Computed values

## L10 NiFe, +5.4% shear deformation between [110] and [001]
DFT (r2SCAN) results
net magnetization: 1.8 Bohr magnetons per atom
experimental value: unstrained NiFe (alloy, Fm-3m): saturation moment per atom 1.64 μB (magnetic induction)

## W₂S₃Se, 2D form, biaxially strained in plane by -1%
hybrid DFT (HSE06) results
computed energy gap: 2.4 eV

## monoclinic Pb₆CdZnSe₈ [P2/m], +1.5% biaxial strain parallel to (001)
DFT (PBE) results
V/N: 29 Å3/atom

## orthorhombic Mo₁₀Ge₃Si₃ [Fmm2], -3.6% uniaxial strain parallel to [100]
DFT (PBEsol) results
N(E) within ~0.4 eV of EF: 0.601 states/eV per atom

## trigonal Hg₄S₃Se [P3m1]
DFT (PBEsol) results
lowest optical phonon frequency at Γ (imaginary shown as negative): 19.16 cm⁻¹

## wurtzite ZnO [P6₃mc], -0.75% biaxial strain parallel to (0001)
Tersoff (force field) results
strain energy per atom: 0.921 meV atom⁻¹
average in-plane stress (σxx + σyy)/2 (tensile > 0): -1.685 GPa

## monoclinic InVSe₄ [P2₁/c], +0.5% uniaxial strain parallel to [010]
MACE-MPA-0 (machine-learned potential) results
strain energy per atom: 0.137 meV atom⁻¹
applied uniaxial stress (σ > 0 for tension): 0.375 GPa

## NaGe3P3 [Pmc21]
SevenNet-l3i5 (machine-learned potential) results
ΔHf: -0.2 eV per atom

## WNbSi2 [Pmc21]
SevenNet-0 (machine-learned potential) results
bulk modulus B0: 201 GPa

## trigonal PdTe₂ [P3̄m1]
vdW-DF2 results
V/N: 30 Å3/atom
experimental value: volume 23.90 Å³/atom (113 K, diffraction)

## rhombohedral Li₂ClBr [R3̄m]
SevenNet-0 (machine-learned potential) results
V/N: 19 Å3/atom

## orthorhombic CoCrO₄ [Cmcm]
DFT (PBE) results
N(E) within ~0.4 eV of EF: 0.464 states/eV per atom
spin polarization near the Fermi level: 30.96 %
largest local spin magnetic moment μ_spin: 0.337 Bohr magnetons

## PtNi3GeSi3 [Pm]
PET-OMat-S (machine-learned potential) results
remark: without LO-TO splitting
highest phonon wavenumber at q = 0 (without LO–TO splitting): 407 cm⁻¹

## α-CsCl [Pm-3m], +1.5% biaxial strain in the (001) plane, other dimensions held
AM05 results
computed direct gap Eg,dir: 5.173 eV
experimental value: unstrained CsCl (Pm-3m): band gap 8.3 eV

## PbFe2SnO6 [P4/mmm]
DFT (r2SCAN) results
remark: doubtful
spin polarization near the Fermi level: 27.00 %

## Co10Rh5Ni [Pm]
DFT (PBEsol) results
ΔHf: 0.0 eV per atom

## zinc-blende AlP [F-43m], +2% biaxial strain in the (111) plane
vdW-DF2 results
V/N: 23 Å3/atom

## rhombohedral ZnSiN₂ [R3m]
MACE-MPA-0+D3(BJ) (machine-learned potential) results
lowest optical phonon frequency at Γ (imaginary shown as negative): 152.4 cm⁻¹

## ScTeI, 2D form
hybrid DFT (HSE06) results
computed direct gap Eg,dir: 2.728 eV

## AgInI2 [I4/mcm], -1% biaxial strain in the (110) plane
DFT (r2SCAN) results
strain perpendicular to the (110) plane: 0.878 %

## monoclinic Cd₃S₂Se [P2/m], -2.4% biaxial strain parallel to (001)
PET-MAD-S 1.6 (machine-learned potential) results
V/N: 21 Å3/atom

## orthorhombic SnGeSi₄ [Imm2], -0.75% biaxial strain parallel to (001)
DFT (PBEsol) results
computed energy gap: 0.2 eV

## monoclinic Cr₂Br₅ [C2/c]
DFT (r2SCAN) results
largest local spin magnetic moment μ_spin: 3.502 Bohr magnetons

## tetragonal Ti₃W₂Al₁₁ [P4mm], -1.6% uniaxial strain parallel to [110]
EAM (force field) results
V/N: 17 Å3/atom